First-principles data

With PBE, we obtain for GaAlAsSb (space group R3m) (+2% biaxial strain in the (10-10) plane) a V/N of 27.7 A^3/atom. Calculations on GaAlSb2 (space group P3m1) with PBEsol yield a V/N of 28.8 A^3/atom. In experiments on ZnTe (zinc blende, F-43m), the highest zone-centre phonon is 177 cm⁻¹ (single crystal, 300 K, off-resonance Raman). Calculations on zinc telluride (space group P6_422) with Stillinger-Weber (force field) (remark: doubtful: it relaxed to a cell whose proportions differ from the given one's by over 8%; without LO-TO splitting) yield a highest phonon wavenumber at q = 0 (without LO–TO splitting) of 237 cm^-1. With PBE, we obtain for c-zirconium dioxide a hole effective mass (harmonic mean over directions) of 0.712 m0. Calculations on MnCo6Pt (space group P4/mmm) with PBE+rVV10L yield a magnetic moment per atom of 1.27 μB per atom. Calculations on beta-NiMn with PBE yield an electronic density of states near the Fermi level (within about 0.2 eV) of 0.741 states/eV per atom, a mean carrier speed at the Fermi energy of 3.391 10⁵ m/s, a near-EF spin polarization of -60.53 % and a largest local magnetic moment (spin contribution) of 3.461 μ_B. Calculations on Hf2Ti3O10 (space group R-3m) (15 GPa) with PBE yield an a-axis length of 3.455 Å, a c-axis lattice parameter of 41.22 Å, a ρ of 7.720 g/cm3, an average nearest-neighbor distance ⟨dNN⟩ of 2.043 Å, a shortest Ti–X distance (X in the first shell) of 1.976 Å and a largest Ti–ligand distance in the first coordination shell of 2.092 Å. With r2SCAN, we obtain for HfNb5CN5 (space group P3m1) (at 8 GPa) an a-axis length of 3.125 Å, a c-axis lattice parameter of 15.21 Å, a ρ of 9.360 g/cm3 and an average nearest-neighbor distance ⟨dNN⟩ of 2.182 Å. With PBE+D3(BJ), we obtain for SnSSe (space group P3m1) (-1.6% (0001) biaxial strain) (remark: doubtful: the gap is so narrow that the bands may be inverted) a hole effective mass (harmonic mean over directions) of 0.567 m0. With PBEsol, we obtain for LiAgGeS3 (space group P2_1) a calculated direct gap Eg,dir of 1.736 eV. Measurements on NaMnO2 (C2/m) find a volume of 10.70 Å³/atom (diffraction). Calculations on alpha-sodium manganese dioxide (space group C2/m) with PBE (remark: not the ground state) yield a V/N of 11.4 A^3/atom. Calculations on TaNb2P3 (space group Fdd2) (+0.75% biaxial strain in the (001) plane) with PBEsol yield a largest P–ligand distance in the first coordination shell of 2.536 Å and a perpendicular strain ε⊥ along the (001) normal of -0.742 %. Calculations on CdIn2GeO6 (space group P-6m2) with PBE (remark: doubtful: it includes the strain energy of another functional's geometry) yield a formation energy of -1.25 eV/atom. In the lab, unstrained TiO2 (P42/mnm) shows a volume of 10.41 Å³/atom (diffraction). Calculations on TiO2-II (space group Pbcn) (+1% uniaxial strain along [010]) with Buckingham (force field) yield a V/N of 10.0 A^3/atom. With PBEsol, we obtain for BaSrHfZrO6 (space group P4_2/mmc) an a-axis length of 5.861 Å, a c-axis lattice parameter of 8.288 Å, a ρ of 6.890 g/cm3 and an average nearest-neighbor distance ⟨dNN⟩ of 2.241 Å. With PBEsol, we obtain for a sheet of Pb2SSe (-1.5% biaxial strain in its plane) (remark: doubtful) a largest Pb–ligand distance in the first coordination shell of 2.963 Å.